Computed values

orthorhombic HfN3Ti2 [Immm], neutral Hf antisite on the Ti site (Hf_Ti), 30-atom host supercell, chemical potentials taken from the elemental phases by PET-MAD-S 1.6 (machine-learned potential) -> E_f 0.2 eV
tetragonal CoGePtSi [P4mm] by PBEsol (remark: doubtful) -> near-Fermi-level density of states (DOS, window half-width ≈ 0.2 eV) 0.562 states/eV per atom
monoclinic S4SnTi [C2/m] by PBE+D3(BJ) -> unit cell dimension a 12.68 Å, length of lattice vector b 3.523 Å, unit-cell parameter c 6.243 Å, crystallographic density Dx 3.990 g/cm^3, ⟨dNN⟩ 2.467 Å, average bond length from Sn to its 6 closest atoms 2.561 Å
HfO2 [Pca21] by CHGNet 0.3.0+D3(BJ) (machine-learned potential) -> mean atomic volume 11 A^3/atom [measured: HfO2 (P21/c): volume 11.53 Å³/atom (diffraction)]
Sn4S3Se5 [P1], In substituting for Sn (site 3 of 4), 1 in 8 by r2SCAN+D3(BJ) -> unit cell dimension a 3.744 Å, length of lattice vector b 6.508 Å, unit-cell parameter c 12.87 Å, average distance from the dopant site to its 6 nearest neighbors 2.690 Å, relative change in volume per atom -0.247 %
trigonal S5SeZn6 [P3m1] by PBE -> unit cell dimension a 3.878 Å, unit-cell parameter c 19.04 Å
AgCuIn4 [I422], neutral In-on-Cu antisite, 24-atom cell by r2SCAN+D3(BJ) (remark: doubtful) -> near-Fermi-level density of states (DOS, window half-width ≈ 0.4 eV) 0.349 states/eV per atom
tetragonal Co2Si2Zr [I4/mmm], substitutional Al impurity at the Si site (Al_Si), 1 out of 10 by PET-MAD-S 1.6 (machine-learned potential) -> substitution energy 1.1 eV
NiS (nickel sulphide), slab cut parallel to the (001) plane, about 14 Å thick, with selenium in place of the outermost sulfur by r2SCAN -> near-Fermi-level density of states (DOS, window half-width ≈ 0.2 eV) 0.714 states/eV per atom
trigonal Pb2Se3Sn [P-3m1] by PBE -> unit cell dimension a 4.360 Å, unit-cell parameter c 10.70 Å
In2PAs [Pmm2], neutral In vacancy (site 1 of 6), 24-atom cell, from the pure elements by PET-OMAD-S+D3(BJ) (machine-learned potential) -> E_f 3.4 eV
2H-aluminum monophosphide(10-10) surface, film thickness 10.1 Å by PBE -> surface formation energy 0.8 J m⁻²